With DFT (r2SCAN), we obtain for rock-salt tin monoarsenide (remark: without LO-TO splitting) a highest-frequency Γ mode without LO–TO splitting of 80 1/cm. With DFT (PBEsol), we obtain for TiCo (Pm-3m, No. 221) (biaxial ε∥ = -1%, (110) plane) a mean density of states in a window of roughly ±0.2 eV centred on EF of 1.150 states/eV per atom, an average Fermi velocity of 3.239 10⁵ m/s, a near-EF spin polarization of 9.06 %, a maximum spin magnetic moment on a single atom of 0.722 μ_B, an elastic strain energy of 2.199 meV atom⁻¹ and a ⟨σ∥⟩ (tension positive) of -2.686 GPa. With DFT (r2SCAN), we obtain for CaNaAuGeS4 (C2, No. 5) (biaxial ε∥ = -3%, (010) plane) an average electron effective mass of 0.54 m_0. Calculations on Al3BN3P (Cm, No. 8) with DFT (r2SCAN) yield a lattice parameter a of 11.59 Å, a lattice parameter b of 3.158 Å, a lattice constant c of 5.531 Å, a density of 3.038 g/cm³, an average nearest-neighbour interatomic distance of 1.800 Å and a conventional unit cell angle β of 117.1 deg. With PBEsol+DMFT, we obtain for MnPd7 (Cmmm, No. 65) a calculated energy gap of 0.00 eV. Calculations on SnGe5SeTe5 (Cm, No. 8) (+3% strain applied along the [001] axis) with PBEsol0 (remark: doubtful: the cells may differ in a second way, such as a distortion that only some of them made, so their differences needn't come from the stated change) yield a calculated minimum direct band gap of 1.282 eV. With DFT (r2SCAN), we obtain for Pd2Ni3In2 (C2/m) a mean density of states in a window of roughly ±0.2 eV centred on EF of 0.649 states/eV per atom, an arithmetic mean of the Voigt and Reuss shear moduli of 39.75 GPa, a modulus of elasticity (Hill average) of 110.1 GPa, a Poisson's ratio (Voigt–Reuss–Hill average) of 0.385, a longitudinal sound speed in the polycrystalline material of 4.555 km/s and a transverse wave speed cT in a polycrystalline solid of 1.973 km/s. Calculations on Si5Se7 (C2/m) with PET-OMat-S (machine-learned potential) (remark: doubtful: it relaxed to a cell whose proportions differ from the given one's by over 8%) yield a lowest zone-centre optic mode frequency (negative when imaginary) of 28.80 1/cm. With PBEsol+SOC, we obtain for Pt2NiCo3 (C2/m, No. 12) a magnetization M of 1.09 μ_B/atom. With r2SCAN+SOC, we obtain for VCrO2 (R-3m, No. 166) (remark: not the ground state) a mean density of states in a window of roughly ±0.2 eV centred on EF of 0.675 states/eV per atom, a maximum spin magnetic moment on a single atom of 3.046 μ_B and a maximum absolute local orbital moment of 0.026 μ_B. Calculations on tungsten(IV) selenide (P-6m2, No. 187) (shear strain of +3.6% between the [11-20] and [1-100] directions) with GFN1-xTB (tight binding) (remark: doubtful) yield an average electron effective mass of 0.65 m_0. With DFT (r2SCAN), we obtain for SmMn2Sn2 (I4/mmm) (remark: not the ground state) a magnetization M of 2.76 μ_B/atom. Calculations on stannous selenide (P63/mmc, No. 194) with r2SCAN+rVV10 yield a bulk elastic modulus of 50 GPa. Measurements on SnSe (GeS-type orthorhombic (Phase I), Pnma) find a bulk modulus of 39.8 GPa (powder, 300 K, EOS fit to synchrotron XRD P-V data). Calculations on Be2PN3 (Cmc21, No. 36) with DFT (PBEsol) yield an average volume per atom of 7.9 Å^3/atom. Calculations on Fe2Pt3Ni2 (R3m) with DFT (PBEsol) yield a mean density of states in a window of roughly ±0.2 eV centred on EF of 1.153 states/eV per atom, a near-EF spin polarization of -53.01 % and a maximum spin magnetic moment on a single atom of 2.797 μ_B. Calculations on Mg2BeCd3S6 (P3m1, No. 156) with PET-OMat-S (machine-learned potential) (remark: without LO-TO splitting) yield a highest-frequency Γ mode without LO–TO splitting of 593 1/cm.